DFT results

formula; space group; case; theory; remark; result; experiment
tetragonal KPb₂F₅; I4/mmm; -; vdW-DF3-opt2; -; "shear modulus (Hill average) 18.00 GPa; Young's modulus (Hill average) 44.95 GPa; elastic constant C11 95.81 GPa; elastic constant C12 26.74 GPa; elastic constant C13 9.21 GPa"; -
γ-Ni; -; (110)-plane biaxial strain: +0.5%; r2SCAN meta-GGA; -; "density of states within about 0.2 eV of the Fermi level 1.417 states/eV per atom; mean Fermi velocity 3.220 10⁵ m/s; spin polarisation near the Fermi level -80.56 %; largest spin moment on one atom 0.760 μB"; unstrained Ni (fcc, Fm-3m): ordered moment = 0.6 μB (for Ni, 0 K, neutron diffraction)
tetragonal Pd₂Ni₂Al; I4/mmm; -; DFT (PBEsol); -; "density of states within about 0.2 eV of the Fermi level 0.913 states/eV per atom; spin polarisation near the Fermi level -49.91 %; largest spin moment on one atom 0.524 μB"; -
monoclinic ordered BaSn₀.₇₅Ge₂.₂₅; Cm; -; r2SCAN meta-GGA; -; "shortest distance from Ba to its first shell of neighbours 3.389 Å; longest distance from Ba to its first shell of neighbours 4.314 Å"; -
monoclinic TiVPtS₆; Cm; -; MS-B86bl; doubtful: it includes the strain energy of another functional's geometry; formation energy -0.73 eV/atom; -
α-B₂O₃; P3₁21; uniaxial [0001] strain of -3%; MACE-MPA-0 (machine-learned potential); -; "energy relative to the unstrained cell 0.716 meV/atom; uniaxial stress, positive in tension -0.777 GPa"; -
tetragonal Cd₂GeO₄; I4/mmm; -; DD-RSH-CAM; -; calculated band gap 3.03 eV; Cd2GeO4 (Pnma): band gap = 3.15 eV (powder, photoelectrolysis spectra)
tetragonal CoCuO₄; I4₁md; at the lattice parameters of IrCuO₄; r2SCAN meta-GGA; -; "elastic constant C44 36.01 GPa; largest spin moment on one atom 0.859 μB"; -